* hexagonal WMoSe₂Te₂ (space group P6̄m2): PBE+D3(BJ) formation energy from the elements -0.35 eV per atom
* MoSi (space group P213): PET-OMat-S (machine-learned potential) formation energy from the elements -0.36 eV per atom
* monoclinic NbPtSe₄ (space group P2/m): PBE+D3(BJ) formation energy from the elements -0.44 eV per atom
* monoclinic ScGaO₃ (space group Cm): DFT-PBE formation energy from the elements -2.61 eV per atom
* rhombohedral ScGa₂AlO₆ (space group R3): SevenNet-l3i5 (machine-learned potential) formation energy from the elements -2.51 eV per atom
* orthorhombic CoCu (space group Cmmm): DFT-PBEsol formation energy from the elements 0.20 eV per atom
* α-MoB₂: MACE-MPA-0 (machine-learned potential) formation energy from the elements -0.29 eV per atom; vs experiment: formation enthalpy -96.2 kJ/mol (hexagonal, 298 K)
* HfSe2 (space group Fm-3m): SevenNet-l3i5 (machine-learned potential) formation energy from the elements -1.03 eV per atom
* trigonal LiMnTiF₆ (space group P321): PBE+U formation energy from the elements -3.32 eV per atom
* Ge2Si (space group I4/mmm): DFT (LDA) (remark: doubtful: it includes the strain energy of another functional's geometry) formation energy from the elements 0.40 eV per atom
* rhombohedral InAg₃O₂ (space group R3̄m): DFT-PBEsol (remark: doubtful: it relaxed to a cell whose proportions differ from the given one's by over 8%) formation energy from the elements -0.17 eV per atom
* InGa2AlSb4 (space group Pm): DFT-PBEsol formation energy from the elements -0.09 eV per atom
* hexagonal NbC (space group P6₃/mmc): DFT-PBE (remark: doubtful: it includes the strain energy of another functional's geometry) formation energy from the elements -0.54 eV per atom; vs experiment: NbC (Fm-3m): formation enthalpy -141 kJ/mol, or -0.731 eV per atom
* monoclinic NaScZn₄P₄ (space group P2/m): DFT-r2SCAN formation energy from the elements -0.66 eV per atom
* trigonal Ga₅AlN₆ (space group P31m): DFT-PBEsol formation energy from the elements -0.76 eV per atom
* monoclinic InSbS₃ (space group C2/m): TPSS (remark: doubtful: it includes the strain energy of another functional's geometry) formation energy from the elements -0.35 eV per atom